Computed values

Q: What does r2SCAN+rVV10 give for the (0001) facet of hexagonal Gd$_{2}$O$_{3}$ (P-3m1) (11.7 Å film)?
A: The largest spin moment on one atom is 6.753 μB.

Q: What does DFT (PBEsol) give for rhombohedral BiFeO3 (R3c)?
A: The largest spin moment on one atom is 3.635 μB.
In the lab, BiFeO3 (R3c) shows an ordered moment of 4.11 μB (rhombohedrally distorted perovskite, single crystal, for Fe).

Q: What does DFT (PBEsol) give for a 2D slab of manganese bismuth telluride MnBi$_{2}$Te$_{4}$?
A: The largest spin moment on one atom is 4.048 μB.

Q: What does revPBE give for the neutral F vacancy in cubic AlF$_{3}$ (32-atom cell)?
A: The largest spin moment on one atom is 0.357 μB.

Task: estimate the DFT (PBE) result for BaSrNiWO6 (F-43m).
Answer: largest spin moment on one atom 1.656 μB

Task: estimate the DFT-LDA result for a sheet of CrGaS2Br2 (Pmm2) (2 layers).
Answer: largest spin moment on one atom 3.099 μB

Task: estimate the DFT (PBEsol) result for Sn substituting for Sc in AuScO2 (R-3m) (1 in 7).
Answer: largest spin moment on one atom 0.257 μB

Task: estimate the DFT (PBE) result for VCrO$_{4}$-III.
Answer: largest spin moment on one atom 2.302 μB
Experimentally, it has an ordered moment of 2.1 μB (powder, for Cr, 4.2 K, low-resolution neutron diffraction).

Task: estimate the DFT-LDA result for MnBiSbTe4 (R3m).
Answer: largest spin moment on one atom 4.565 μB

Q: What does r2SCAN+rVV10 give for Cl substituting for O in tetragonal scheelite BiVO4 (I41/a) (3.12% Cl) (remark: doubtful: differences from other cells or methods may come from unequal k-meshes, smearings or other settings)?
A: The largest spin moment on one atom is 0.687 μB.

Task: estimate the rev-vdW-DF2 result for a 2D slab of chromium chloride CrCl$_{3}$ (P3$_{2}$12) (1 layer).
Answer: largest spin moment on one atom 2.843 μB

Task: estimate the hybrid DFT (HSE06) result for CdMnCl4 (P2/m).
Answer: largest spin moment on one atom 4.579 μB

Q: What does LDA+U give for a 2D slab of CrSBr (Pmmn) (2 layers)?
A: The largest spin moment on one atom is 2.860 μB.

Task: estimate the rVV10 result for NiPS$_{3}$ (C2/m).
Answer: largest spin moment on one atom 1.178 μB
As measured, it has an ordered moment of 1.05 μB (monoclinic layered honeycomb, for Ni, quoted from earlier experiment).

Q: What does DFT (r2SCAN) give for the neutral vacancy in Si (32-atom cell)?
A: The largest spin moment on one atom is 0.138 μB.

Task: estimate the optB86b-vdW result for the neutral W vacancy (next to 6 S) in ordered W$_{0.5}$Mo$_{0.5}$S$_{1.25}$Se$_{0.75}$ (P3m1) (48-atom cell).
Answer: largest spin moment on one atom 0.015 μB

Task: estimate the DFT (PBEsol) result for the barium iron tantalum oxide Ba$_{2}$FeTaO$_{6}$ (P4/mmm).
Answer: largest spin moment on one atom 3.770 μB

Task: estimate the PBE+rVV10L result for the sodium manganese oxide Na$_{2}$Mn$_{3}$O$_{7}$ (P-1).
Answer: largest spin moment on one atom 2.730 μB

Task: estimate the PBE+U result for a (110) surface slab of zinc oxide ZnO (about 10 Å thick, with Ni for the outermost Zn).
Answer: largest spin moment on one atom 1.768 μB

Task: estimate the DFT (PBE) result for a (11-20) surface slab of ordered Mg$_{0.5}$Zn$_{0.5}$O (about 8 Å thick ({110} on the underlying cubic axes), with Ni for the outermost Mg).
Answer: largest spin moment on one atom 1.556 μB

Task: estimate the PBE+D3(BJ) result for a 2D slab of ordered TiCl$_{1.5}$Br$_{1.5}$ (Cm) (2 layers).
Answer: largest spin moment on one atom 0.844 μB

Q: What does r2SCAN+rVV10 give for Ni$_{3}$TeO$_{6}$ (R3) (remark: not the ground state)?
A: The largest spin moment on one atom is 1.653 μB.
Measurements on Ni3TeO6 (R3) find an ordered moment of 1.93 μB (for Ni, taken as equal on the three Ni sites, at 1.5 K, by neutron diffraction, on a powder).

Task: estimate the DFT (PBEsol) result for CdCuAl4O8 (F-43m).
Answer: largest spin moment on one atom 0.602 μB and energy of mixing from CuAl2O4 and CdAl2O4 in the Fd-3m structure 15.11 meV/atom

Q: What does DFT (PBEsol) give for a 2D slab of α-MoCl$_{3}$ (2 layers)?
A: The largest spin moment on one atom is 0.756 μB.